Simulation summary

Crystal  Symmetry  System  Method  Calculated band gap [eV]  experimental value
Sn2ZrTiO6  Pmm2, No. 25  -  HSE06  2.34  -
Al2AsSb  P-4m2  -  PBEsol  0.65  -
FePtPd6  P4/mmm, No. 123  using the FePtNi6 cell parameters  PBE  0.00  -
Ta2NbCN2  Ima2, No. 46  -  PBE  0.00  -
gamma-GaSe  -  +0.75% equibiaxial strain in (0001)  PBEsol0  1.83  unstrained GaSe (R3m): band gap = 2.1 eV (Photoluminescence)
La2NClI2  P-4m2, No. 115  -  r2SCAN+D4  1.39  -
Hf3PtS8  P2/m, No. 10  -  LDA  0.76  -
MgZnO2  P3m1, No. 156  -1% strain applied along the [1-100] axis  PBE  1.70  Mg0.5Zn0.5O (alloy): band gap = 4.5 eV (film)
Mg6S3Te2Se  P31m  +1% biaxial strain in the (0001) plane  vdW-DF-C09  2.02  -
KLiSnN2  P-4m2, No. 115  -1% equibiaxial strain in (100)  PBEsol  0.62  -
RuRh  R-3m, No. 166  -  LDA  0.00  -
cubic ZnS  -  -  WC  2.02  band gap = 3.54 eV (sphalerite, 298 K)